DFT results

At the B3LYP level, ZnSc2O4 in Fd-3m (+1% biaxial strain in the (001) plane) shows a calculated smallest direct gap of 5.164 eV.
According to MACE-MPA-0 (machine-learned potential), orthorhombic CuMg₅O₆ in Cmmm, no. 65 has a bulk modulus of 157 GPa.
According to PET-OMAD-S (machine-learned potential), tetragonal InPbLi₂ in P4/mmm, no. 123 has a volume of 20 Å³ per atom.
According to SCAN, cubic SbBa₃ in Fm3̄m, no. 225 has a formation energy of -0.3 eV per atom.
According to PET-MAD-S 1.6 (machine-learned potential), rhombohedral ordered Hf₀.₄Zr₀.₆N in R3̄m, no. 166 (+1.5% biaxial strain in the (0001) plane) has an energy relative to the unstrained cell of 6.028 meV/atom and a mean in-plane stress, positive in tension of 5.355 GPa.
At the DFT-PBEsol level, InGa2AlO6 in R3 (+3% uniaxial strain along [0001]) shows an electron effective mass of 0.24 electron masses.
At the DFT-PBEsol level, monoclinic Ge₂Bi₂SeTe₄ in Cm, no. 8 shows a shortest distance from Se to its first shell of neighbours of 2.829 Å and a longest distance from Se to its first shell of neighbours of 3.025 Å.
According to r2SCAN+rVV10, cubic WZnSr₂O₆ in Fm3̄m, no. 225 (at 4 GPa) has a calculated band gap of 3.1 eV.
At the DFT-HSE06 level, cubic perovskite RuBaO₃ in Pm3̄m, no. 221 (+2% uniaxial strain along [111]) (remark: doubtful) shows a largest spin moment on one atom of 1.106 μB.
At the r2SCAN+D3(BJ)-ATM level, rhombohedral CdCl₂ in R3̄m, no. 166 (remark: without LO-TO splitting) shows a highest zone-center phonon of 230 cm⁻¹.
According to DFT-PBE, rhombohedral MnLaO₃ has a volume of 12 Å³ per atom. As measured, MnLaO3 (R-3c) has a volume of 11.80 Å³/atom (diffraction).
At the DFT-PBE level, rhombohedral LuGaO₃ in R32, no. 155 (remark: without LO-TO splitting) shows a highest zone-center phonon of 603 cm⁻¹.
At the DFT-PBE level, monoclinic LuYSi₂O₇ in C2, no. 5 shows an electron effective mass of 0.50 electron masses.
According to DFT-r2SCAN, Rb2TeBrF6 in Fm-3m (on the lattice of Cs2TeBrF6) has a calculated band gap of 0.0 eV.
According to DFT-PBEsol, trigonal Al₂GaN₃ in P3m1, no. 156 has a volume of 11 Å³ per atom.
According to DFT (LDA), Sn3C2Ge in P3m1 has a formation energy of 0.8 eV per atom.
At the DFT-PBE level, trigonal RhCo in P3m1, no. 156 (on the lattice of CoFe) shows a density of states within about 0.2 eV of the Fermi level of 1.267 states/eV per atom, a spin polarisation near the Fermi level of -3.50 % and a largest spin moment on one atom of 1.517 μB.
At the DFT-PBE level, hexagonal SrO in P6₃/mmc, no. 194 (started as wurtzite) (remark: doubtful: it includes the strain energy of another functional's geometry) shows an energy relative to the rocksalt structure of 50.19 meV/atom.
At the DFT-HSE06 level, rock-salt YN shows a calculated smallest direct gap of 1.524 eV. Measurements on it find a smallest direct gap of 1.45 eV (powder, optical absorption edge).
At the PET-OMAD-S+D3(BJ) (machine-learned potential) level, tetragonal ordered InAs₀.₅Sb₀.₅ in P4̄m2, no. 115 (-2.25% biaxial strain in the (100) plane) shows an energy relative to the unstrained cell of 8.923 meV/atom and a mean in-plane stress, positive in tension of -2.074 GPa.
According to DFT-PBEsol, rhombohedral Bi₂NiCoIn₂ in R3m, no. 160 (+2.25% uniaxial strain along [0001]) has a density of states within about 0.2 eV of the Fermi level of 0.706 states/eV per atom, an energy relative to the unstrained cell of 1.190 meV/atom and a uniaxial stress, positive in tension of 0.734 GPa.
At the PET-OMat-S+D3(BJ) (machine-learned potential) level, tetragonal ordered BaZr₀.₅Ti₀.₅O₃ in P4/mmm, no. 123 (-1.5% uniaxial strain along [110]) shows a volume of 14 Å³ per atom.
According to DFT-PBEsol, Zr2CN in P4/mmm has a density of 7.050 g/cm³ and a mean distance to the nearest neighbour of 2.307 Å.
According to PBE+U, CaCo11O16 in P-4m2 has a largest spin moment on one atom of 2.650 μB.
According to DFT-PBE, cubic ZnNi₃B in Pm3̄m, no. 221 has a formation energy of -0.2 eV per atom.
At the DFT (LDA) level, trigonal ordered Cd₀.₈Hg₀.₂Se in P3m1, no. 156 (P3m1 order with 10% unlike pairs) shows an energy relative to the P3m1 order with 20% unlike pairs of -0.635 meV/atom.
At the AM05 level, rock-salt LaSb (at 1 GPa) shows a volume of 33 Å³ per atom. Experimentally, LaSb (Fm-3m) at ambient pressure has a volume of 34.35 Å³/atom (diffraction).
According to DFT-PBE, monoclinic ordered Si₀.₅Ge₀.₅ in P2₁/m, no. 11 has a hole mass (harmonic mean over directions) of 0.131 m_e.
According to SevenNet-0 (machine-learned potential), tetragonal Ni₆PtFe in P4/mmm, no. 123 (+0.75% uniaxial strain along [001]) has an energy relative to the unstrained cell of 0.159 meV/atom and a uniaxial stress, positive in tension of 0.595 GPa.
At the DFT-PBE level, cubic NiTaSi in F4̄3m, no. 216 shows a density of states within about 0.2 eV of the Fermi level of 0.714 states/eV per atom and a mean Fermi velocity of 3.888 10⁵ m/s.
At the DFT-PBEsol level, trigonal Ge₂Si in P3m1, no. 156 (+0.75% uniaxial strain along [11-20]) shows an energy relative to the unstrained cell of 0.511 meV/atom and a uniaxial stress, positive in tension of 1.011 GPa.
At the DFT-PBEsol level, orthorhombic ordered W₀.₂₅Mo₀.₇₅ in Cmmm, no. 65 shows a density of states within about 0.2 eV of the Fermi level of 0.600 states/eV per atom and a mean Fermi velocity of 7.241 10⁵ m/s.